Calculated properties

compound  space group  case  method  volume [Å³ per atom]  experiment
KO  Immm  -  GGA-PBE  19.9  KO (Cmce): volume = 19.10 Å³/atom (diffraction)
CsHg₂AlF₆  Imma  -  r2SCAN meta-GGA  17.0  -
LiBiO₂  C2/c  -  r2SCAN+rVV10  14.7  LiBiO2 (Ibam): volume = 14.51 Å³/atom (diffraction)
Rb₂CuSbSe₄  P2₁/m  -  r2SCAN meta-GGA  34.8  -
LuY₂O₄I  Cmc2₁  -  HSE06 hybrid DFT  17.4  -
Pb₂MgTeO₆  Fm-3m  -  GGA-PBE  13.2  volume = 12.72 Å³/atom (diffraction)
Lu₃Ni₂CuGa₃  P-62m  no spin  r2SCAN meta-GGA  16.9  -
CsRbO  P2/m  -  r2SCAN+rVV10  29.8  -
BaBeSbH  P3m1  -  GGA-PBE  21.4  -
LiH₅TeO₆  P1  -  r2SCAN+rVV10  8.2  -
Cs₂NiBr₆  Fm-3m  -  r2SCAN+rVV10  31.9  -
CsCuO₂  Cmcm  -  GGA-PBE  22.9  volume = 21.59 Å³/atom (diffraction)